Task: estimate the r2SCAN meta-GGA result for In3Ga2Al2Sb7 (I-4m2) (remark: without LO-TO splitting).
Answer: ω_max(Γ) 322 cm-1

Q: What does HSE06 hybrid DFT give for B1 Ga3 P4 (P-4m2) (biaxial ε∥ = +2.25%, (001) plane) (remark: without LO-TO splitting)?
A: The ω_max(Γ) is 645 cm-1.

Q: What does DFT (PBEsol) give for Cu3 O2 Tl1 (P2) (at p = 20 GPa) (remark: without LO-TO splitting)?
A: The ω_max(Γ) is 696 cm-1.

Task: estimate the SevenNet-l3i5 (machine-learned potential) result for Fe2 In3 Ru1 (P4/mmm) (remark: without LO-TO splitting).
Answer: ω_max(Γ) 201 cm-1

Task: estimate the HSE06 hybrid DFT result for Ba2 Ir1 O4 (I4/mmm) (remark: without LO-TO splitting).
Answer: ω_max(Γ) 585 cm-1

Q: What does PET-OMat-S (machine-learned potential) give for Br1 Cl3 Li4 (Pm-3m) (ε_biax = +2.4% in the (001) plane, all other strains zero) (remark: without LO-TO splitting)?
A: The ω_max(Γ) is 278 cm-1.

Task: estimate the DFT (PBEsol) result for Nb1 O4 Pb2 (I4/mmm) (remark: without LO-TO splitting).
Answer: ω_max(Γ) 541 cm-1

Q: What does PET-OMat-S (machine-learned potential) give for Fe2 Ni1 Pt5 (I4/mmm) (remark: without LO-TO splitting)?
A: The ω_max(Γ) is 216 cm-1.

Task: estimate the CHGNet 0.3.0 (machine-learned potential) result for Ba2 Ca6 La3 Sr1 (I4mm) (biaxial ε∥ = -1.5%, (110) plane) (remark: without LO-TO splitting).
Answer: ω_max(Γ) 121 cm-1

Q: What does HSEsol give for B1 Pd2 (Pnnm) (+1% uniaxial strain parallel to [001]) (remark: without LO-TO splitting)?
A: The ω_max(Γ) is 589 cm-1.

Q: What does PET-MAD-S 1.6 (machine-learned potential) give for La1 Pd1 Si1 (P-6m2) (-1.2% uniaxial strain parallel to [1-100]) (remark: without LO-TO splitting)?
A: The ω_max(Γ) is 279 cm-1.

Task: estimate the r2SCAN+D3(BJ) result for Bi1 Br1 Se1 (P2_1/m) (with the lattice vectors of BiTeBr) (remark: without LO-TO splitting).
Answer: ω_max(Γ) 175 cm-1
As measured, Bi1 Br1 Se1 (Pnma) has a highest zone-centre phonon of 180 cm⁻¹ (film, Raman).

Task: estimate the DFT (PBEsol) result for Al1 In1 P1 Sb1 (Pmm2) (at p = 1 GPa) (remark: without LO-TO splitting).
Answer: ω_max(Γ) 378 cm-1

Task: estimate the rVV10 result for Li2MgBr4 (Cmmm) (+0.75% shear strain between [100] and [001]) (remark: without LO-TO splitting).
Answer: ω_max(Γ) 335 cm-1

Task: estimate the r2SCAN meta-GGA result for Ba4 Cd4 Ge3 Si1 (I4mm) (remark: without LO-TO splitting).
Answer: ω_max(Γ) 205 cm-1

Task: estimate the HSE06 hybrid DFT result for Co2 Ge2 Lu1 (I4/mmm) (remark: without LO-TO splitting).
Answer: ω_max(Γ) 326 cm-1

Task: estimate the r2SCAN meta-GGA result for VCr3B2 (Fmm2) (+1.6% uniaxial strain along [001]) (remark: without LO-TO splitting).
Answer: ω_max(Γ) 687 cm-1

Task: estimate the r2SCAN meta-GGA result for stannite-type Ag2ZnSnS4 (biaxial ε∥ = +1%, (110) plane) (remark: without LO-TO splitting).
Answer: ω_max(Γ) 335 cm-1

Task: estimate the HSE06 hybrid DFT result for Bi1 Ga4 N1 P2 (Pmm2) (remark: without LO-TO splitting).
Answer: ω_max(Γ) 444 cm-1

Q: What does DFT-LDA give for At2 I1 (C2) (remark: without LO-TO splitting)?
A: The ω_max(Γ) is 131 cm-1.

Q: What does r2SCAN meta-GGA give for Ba1 K1 Sb1 (P6_3/mmc) (remark: without LO-TO splitting)?
A: The ω_max(Γ) is 177 cm-1.

Q: What does HSE06 hybrid DFT give for B2 Fe1 (Pmmn) (with the lattice vectors of RuB2) (remark: without LO-TO splitting)?
A: The ω_max(Γ) is 721 cm-1.

Q: What does DFT (PBEsol) give for Be1 Hg1 S3 Zn1 (Imm2) (remark: without LO-TO splitting)?
A: The ω_max(Γ) is 538 cm-1.

Task: estimate the rVV10 result for Bi4 Ge1 Te7 (P-3m1) (biaxial ε∥ = -1%, (0001) plane) (remark: without LO-TO splitting).
Answer: ω_max(Γ) 142 cm-1

Task: estimate the r2SCAN meta-GGA result for hexagonal-diamond Ge (P6_3/mmc) (-1% uniaxial strain parallel to [1-100]) (remark: without LO-TO splitting).
Answer: ω_max(Γ) 299 cm-1
As measured, unstrained Ge (4-layer polytype, P63/mmc) has a highest zone-centre phonon of 299 cm⁻¹ (powder, Raman).

Task: estimate the DFT (PBEsol) result for Ga1 In3 P3 Sb1 (R3m) (uniaxial [1-100] strain of +3%, laterally clamped) (remark: without LO-TO splitting).
Answer: ω_max(Γ) 336 cm-1

Task: estimate the DFT (PBEsol) result for Al1 As1 B3 N3 (Pm) (remark: without LO-TO splitting).
Answer: ω_max(Γ) 1110 cm-1

Task: estimate the r2SCAN meta-GGA result for Au1 Cl2 K1 (P6_3/mmc) (remark: without LO-TO splitting).
Answer: ω_max(Γ) 351 cm-1

Q: What does MACE-MPA-0 (machine-learned potential) give for Hf3TiCN3 (Pmmm) (remark: without LO-TO splitting)?
A: The ω_max(Γ) is 583 cm-1.

Q: What does HSE06 hybrid DFT give for Fe3Al (Fm-3m) (-1% biaxial strain in the (001) plane) (remark: doubtful: the run may have ended in a false, metastable or unconverged electronic or spin state; without LO-TO splitting)?
A: The ω_max(Γ) is 322 cm-1.

Task: estimate the PET-OMAD-S (machine-learned potential) result for Ag2HgGeSe4 (I-42m) (remark: without LO-TO splitting).
Answer: ω_max(Γ) 271 cm-1

Task: estimate the r2SCAN meta-GGA result for ZrPdSn (F-43m) (remark: without LO-TO splitting).
Answer: ω_max(Γ) 196 cm-1